PdIn3Bi3 (I4mm)
functional: DFT-PBEsol
remark: doubtful
density of states within about 0.2 eV of the Fermi level: 0.470 states/eV per atom

V2Hf3C3N2 (I4/mmm), using the Hf3Nb2C3N2 cell parameters
functional: PBEsol+DMFT
largest lasting moment of a d shell in the paramagnet: 0.354 μB
largest instantaneous moment of a d shell: 1.819 μB
mass enhancement of the quasiparticles: 1.298

C10H8N6 (P21)
functional: HSE06+D3
remark: doubtful
hole mass (harmonic mean over directions): 8.829 m_e

CdHg2Zn2S5 (R3m), on the lattice of CdHg2Zn2Se5
functional: DFT-PBEsol
remark: doubtful: the gap is so narrow that the bands may be crossed or inverted
calculated band gap: 0.05 eV

In4Co (Ibam), on the lattice of Mg4Co
functional: HSE12
calculated band gap: 0.00 eV

Cd2HgSSe2 (P-3m1)
functional: mTASK
calculated band gap: 0.00 eV

C6H11I3N2O (P21/c), under 2 GPa pressure
functional: SOGGA
calculated smallest direct gap: 2.032 eV

Hg2Sn2Se3Te (R3m)
functional: PET-OMat-S (machine-learned potential)
volume: 33.3 Å³/atom

PbAlNb6 (Pm-3)
functional: PET-OMAD-S (machine-learned potential)
remark: without LO-TO splitting
highest zone-center phonon: 267 cm-1

IrGe (Pnma)
functional: DFT-HSE06
volume: 15.4 Å³/atom
observed: volume 15.37 Å³/atom (diffraction)

C6H12N4O8Ge (P-1)
functional: r²SCAN+D3(BJ)
remark: doubtful
hole mass (harmonic mean over directions): 6.464 m_e

CH3Cl (Cmc21), under 1.5 GPa pressure
functional: rVV10
calculated smallest direct gap: 5.489 eV